First-principles data

GGA-PBEsol predicts that cubic diamond (C) has an atomic volume of 5.6 A^3/atom. In the lab, it shows a volume of 5.67 Å³/atom (293 K, diffraction).

GGA-PBEsol predicts that ZnIn2Te4 (I-4) has an atomic volume of 32.6 A^3/atom.

DFT-LDA gives Ga3Al2InN3P3 (P31m) an atomic volume of 15.6 A^3/atom.

PBE+U predicts that Gd3AgSnTe7 (P6_3) has an atomic volume of 31.2 A^3/atom.

GGA-PBEsol predicts that Ba2BiNbO6 (Pmm2) has an atomic volume of 17.3 A^3/atom.

PBEsol+D3 gives Ga4SbN3 (P-43m) an atomic volume of 15.1 A^3/atom.

GGA-PBE gives Sr2ZrO4 (Pbam) (+0.5% biaxial strain in the (010) plane) an atomic volume of 15.4 A^3/atom.

LAK gives wurtzite CdSe (uniaxially strained by -1.5% along [0001]) an atomic volume of 30.3 A^3/atom. Measurements on unstrained CdSe (P63mc) find a volume of 28.05 Å³/atom (diffraction).

EAM (force field) gives Fe2Co3Pd3 (P-4m2) an atomic volume of 12.8 A^3/atom.

PET-OMat-S (machine-learned potential) gives fluorite-type Al2Cu (Fm-3m) an atomic volume of 16.0 A^3/atom. Experimentally, Al2Cu (I4/mcm) has a volume of 14.96 Å³/atom (diffraction).

GFN1-xTB (tight binding) gives PbSi7C4Ge4 (P3m1) an atomic volume of 17.4 A^3/atom.

r²SCAN gives Th2MnN3 (C2/m) an atomic volume of 14.5 A^3/atom.

DFT-LDA gives Fe (I4/mmm) (+2.4% uniaxial strain along [001]) an atomic volume of 9.7 A^3/atom. In experiments on unstrained Fe (Im-3m), the volume is 11.73 Å³/atom (diffraction).

PET-MAD-S 1.6 (machine-learned potential) gives GaAl3O6 (Cm) ((100) in-plane biaxial strain of +2%) an atomic volume of 9.9 A^3/atom.

Tersoff (force field) gives zinc-blende SiGe ((110) in-plane biaxial strain of +0.8%) an atomic volume of 21.5 A^3/atom.

PET-OMAD-S (machine-learned potential) predicts that WMo2N3 (P-3m1) (+1% biaxial strain in the (0001) plane) has an atomic volume of 10.0 A^3/atom.

GGA-PBE gives Ir6GeSi2 (P-62m) an atomic volume of 14.6 A^3/atom.

CHGNet 0.3.0 (machine-learned potential) predicts that MnZnO2 (P1) (remark: doubtful) has an atomic volume of 13.3 A^3/atom.

GGA-PBEsol gives LaY (R3m) (under 4 GPa pressure) an atomic volume of 29.7 A^3/atom.

MACE-MPA-0 (machine-learned potential) predicts that TaMo2Co8Ni (Pmm2) has an atomic volume of 11.8 A^3/atom.

GGA-PBEsol predicts that Fe5Pt2Ni3 (P4/mmm) (-0.5% biaxial strain in the (001) plane) has an atomic volume of 11.9 A^3/atom.

vdW-DF gives ZrW3C4 (R-3m) an atomic volume of 11.4 A^3/atom.

MACE-MPA-0 (machine-learned potential) predicts that W2VN3 (Immm) (remark: not the ground state) has an atomic volume of 9.8 A^3/atom.

PBE+U gives Cu2FeOF5 (P3_1) an atomic volume of 11.5 A^3/atom.